{"compound": "As3 Ba6 P1", "space_group": "Cm", "method": "PBEsol", "volume [Å³ per atom]": 36}
{"compound": "Ge4 Ni1 Ti1", "space_group": "F222", "method": "HSE06", "density of states within about 0.2 eV of the Fermi level [states/eV per atom]": 0.380}
{"compound": "hexagonal Gd2O3", "space_group": "P-3m1", "method": "SevenNet-l3i5 (machine-learned potential)", "energy relative to the C2/m structure [meV/atom]": 12.37}
{"compound": "Mo2Al3", "space_group": "I4/mmm", "system": "-2.4% biaxial strain in the (001) plane", "method": "OFR2", "remark": "doubtful", "energy relative to the unstrained cell [meV/atom]": 12.87}
{"compound": "C1 O1 S1", "space_group": "R3m", "system": "under 1 GPa", "method": "HISS", "computed smallest direct gap [eV]": 6.763}
{"compound": "YBO3", "space_group": "R-3c", "method": "SevenNet-l3i5 (machine-learned potential)", "remark": "without LO-TO splitting", "highest zone-center phonon [cm⁻¹]": 1191}
{"compound": "Br6 K2 Li1 Sc1", "space_group": "I4/m", "method": "PBEsol", "volume [Å³ per atom]": 29}
{"compound": "Ag2 Co2 In3 Sb3", "space_group": "P3m1", "method": "rev-vdW-DF2", "density of states within about 0.2 eV of the Fermi level [states/eV per atom]": 0.600}
{"compound": "Ag3Ga", "space_group": "Pm-3m", "method": "HSE06", "volume [Å³ per atom]": 17}
{"compound": "Cu3 In2 Sb3 Sn1", "space_group": "Cm", "system": "uniaxial strain ε = -1.5% along [010]", "method": "PBEsol", "remark": "doubtful", "density of states within about 0.2 eV of the Fermi level [states/eV per atom]": 0.448, "energy relative to the unstrained cell [meV/atom]": 0.513}
{"compound": "UCu2P2", "space_group": "P-3m1", "system": "+2.25% biaxial strain in the (10-10) plane", "method": "HSE06", "magnetic moment [μB per atom]": 0.4}
{"compound": "Ba4Sr3MgGe4", "space_group": "Pm", "method": "r²SCAN", "volume [Å³ per atom]": 34}
{"compound": "Ir3 O8 W1", "space_group": "Immm", "method": "PBEsol", "magnetic moment [μB per atom]": 0.1}
{"compound": "Na1 O4 Se1", "space_group": "P-1", "system": "lattice fixed to that of NaSO4", "method": "HSE06", "computed smallest direct gap [eV]": 5.680, "median energy of the optical transitions [eV]": 12.04}
{"compound": "F6 Na1 Ta1", "space_group": "Fm-3m", "system": "+3% (111) biaxial strain, out-of-plane dimension fixed", "method": "HSE06", "computed smallest direct gap [eV]": 8.578, "energy relative to the unstrained cell [meV/atom]": 3.165, "mean in-plane stress, positive in tension [GPa]": 1.243}
{"compound": "Na4UO5", "space_group": "I4/m", "method": "PBEsol", "formation energy [eV per atom]": -2.3, "measured": "formation enthalpy -2457 kJ/mol, or -2.547 eV/atom (298.15 K, assessed value quoted from a thermodynamic review)"}